First-principles data

PBEsol+D3(BJ) run on Cd₃SnSSe₃ (space group R3m) finished: atomic volume = 22 Å³ per atom
BEEF-vdW run on Ga₃Sc (space group Fm-3m) finished: atomic volume = 19 Å³ per atom [measured: Ga3Sc (Pm-3m): volume = 17.17 Å³/atom (diffraction)]
DFT (PBEsol) run on Li₃NaB₂F₁₀ (space group C2/m) finished: atomic volume = 11 Å³ per atom
PET-OMAD-S (machine-learned potential) run on Mg3Pt2Au (space group P4/mmm), +0.75% biaxial strain in the (110) plane finished: atomic volume = 16 Å³ per atom
r2SCAN meta-GGA run on SrYScTe4 (space group P2/m), +1.6% biaxial strain in the (001) plane finished: atomic volume = 37 Å³ per atom
GFN1-xTB (tight binding) run on Ga₇P₃As₂Sb₂ (space group R3m) finished: atomic volume = 25 Å³ per atom
HSE06 hybrid DFT run on CdZn₂S₂Se (space group Cmc2₁) finished: atomic volume = 23 Å³ per atom
SOGGA11 run on Ga₂CoRu (space group C2/m) finished: atomic volume = 13 Å³ per atom
r2SCAN meta-GGA run on SnHgAg₂TeSe₃ (space group Cm) finished: atomic volume = 30 Å³ per atom
PET-OMat-S (machine-learned potential) run on AlSrSi (space group Cmcm) finished: atomic volume = 23 Å³ per atom
r2SCAN meta-GGA run on Al₃Co₂Nb₃ (space group P-62m) finished: atomic volume = 15 Å³ per atom
PET-OMat-S (machine-learned potential) run on Co₃N (space group P-6m2) finished: atomic volume = 10 Å³ per atom
HSE06 hybrid DFT run on NbNiSn (space group F-43m) finished: atomic volume = 18 Å³ per atom
DFT (PBEsol) run on Ti₂Ba₃Te₆ (space group I4/mmm) finished: atomic volume = 35 Å³ per atom
r2SCAN meta-GGA run on NaH₂N (space group Pmmn) finished: atomic volume = 9 Å³ per atom [measured: NaH2N (Fddd): volume = 11.79 Å³/atom (diffraction)]
r2SCAN+D4 run on Cu₄BeS₄Te (space group R3m) finished: atomic volume = 18 Å³ per atom
MACE-MPA-0+D3(BJ) (machine-learned potential) run on TaGaO₄ (space group F-43m) finished: atomic volume = 26 Å³ per atom
PBEsol0 run on Bi₂AsSe₂ (space group C2/m) finished: atomic volume = 27 Å³ per atom
MS1 run on CuPdScY (space group F-43m) finished: atomic volume = 19 Å³ per atom
PET-OMat-S (machine-learned potential) run on ZnMgTe₂ (space group R3m), +1.5% biaxial strain in the (0001) plane finished: atomic volume = 33 Å³ per atom
HSE06 hybrid DFT run on Cd2SSe (space group I41/amd), at 2 GPa finished: atomic volume = 21 Å³ per atom
DFT (PBEsol) run on Sn2Ge3SiN8 (space group R3m), -1.5% uniaxial strain along [0001] finished: atomic volume = 11 Å³ per atom
EAM (force field) run on CuZrMg₂ (space group I4/mmm) finished: atomic volume = 19 Å³ per atom
DFT-LDA run on Bi₂SnAu₃ (space group I4/mmm) finished: atomic volume = 24 Å³ per atom
DFT-LDA run on MoWNb₂ (space group F-43m) finished: atomic volume = 16 Å³ per atom
vdW-DF3-opt2 run on GaHfSe (space group P4/nmm) finished: atomic volume = 19 Å³ per atom
BLYP run on Li₃SO₄F (space group P-43m) finished: atomic volume = 11 Å³ per atom
GFN1-xTB (tight binding) run on GeSi₅C₅Sn (space group P3m1), at 20 GPa finished: atomic volume = 12 Å³ per atom
r2SCAN meta-GGA run on In3Ga3P5Bi (space group Cm) finished: atomic volume = 25 Å³ per atom
BLYP run on Pb2CdSnTe4 (space group R3m) (remark: doubtful: it relaxed to a cell whose proportions differ from the given one's by over 8%) finished: atomic volume = 39 Å³ per atom
vdW-DF-C09 run on C (space group R-3m), +2.4% uniaxial strain along [0001] finished: atomic volume = 9 Å³ per atom [measured: unstrained C (Fd-3m): volume = 5.67 Å³/atom (303 K, diffraction)]
r2SCAN meta-GGA run on MgCs₂I₃Br (space group Immm) finished: atomic volume = 44 Å³ per atom